LaZn4Ga2 [No. 65] (at 10 GPa) was studied in r²SCAN, where its length of lattice vector a equals 4.099 Å, its unit-cell parameter b equals 13.67 Å, its unit-cell parameter c equals 4.070 Å, its volumetric mass density equals 7.863 g/cm3, its mean nearest-neighbour (NN) spacing equals 2.554 Å and its smallest first-neighbour distance of lanthanum equals 3.134 Å.
LiCd2GaS4 [No. 82] (+1.5% biaxial strain in the (001) plane) was studied in r²SCAN, where its hole conductivity effective mass (directional harmonic mean) equals 0.595 mₑ, its E_strain equals 1.810 meV per atom and its ⟨σ_∥⟩ (tension positive) equals 0.892 GPa.
Rb4HfSe4 [No. 121] (+0.75% biaxial strain in the (001) plane) was studied in LDA, where its calculated minimum direct band gap equals 1.999 eV.
Within PET-OMAD-S (machine-learned potential), MgInAlTe4 [No. 82] is found to have an isotropic shear modulus μ (Hill approximation) of 14.40 GPa, a modulus of elasticity (Hill average) of 35.01 GPa, a stiffness matrix element C11 of 35.89 GPa, a stiffness matrix element C12 of 17.12 GPa, a stiffness matrix element C13 of 14.33 GPa and a stiffness matrix element C33 of 25.32 GPa.
Li2YScTe4 [No. 74] was studied in r²SCAN, where its hole conductivity effective mass (directional harmonic mean) equals 0.362 mₑ and its energy difference ΔE with respect to the P2/m ordered configuration equals -0.206 meV per atom.
rosiaite (PbSb2O6) was studied in HSE06@PBE, where its calculated energy gap equals 3.24 eV. Experimentally, PbSb2O6 (P-31m) has an optical gap of 3.54 eV (taking the edge as indirect, at an unstated temperature, by diffuse reflectance, on a powder).
BaHfSb2O8 [C2/m] (+1.5% biaxial strain in the (001) plane) was studied in r²SCAN, where its electron effective mass equals 0.48 mₑ.
L21 Ni2CuSn (at 4 GPa) was studied in rSCAN, where its calculated energy gap equals 0.00 eV.
C6Cl2As2S4 [No. 14] was studied in LDA, where its calculated energy gap equals 0.00 eV.
Within r²SCAN, Hf2PbC MAX phase is found to have a formation energy from the elements of -0.77 eV per atom.
Within TM, Sr2GeO4 [Fddd] is found to have a calculated energy gap of 3.42 eV.
Ti2Cr2CN3 [No. 35] (+1.5% uniaxial strain along [001]) was studied in r²SCAN, where its longest Cr–X distance (X = first-shell neighbor) equals 2.185 Å and its average lateral strain equals -0.253 %.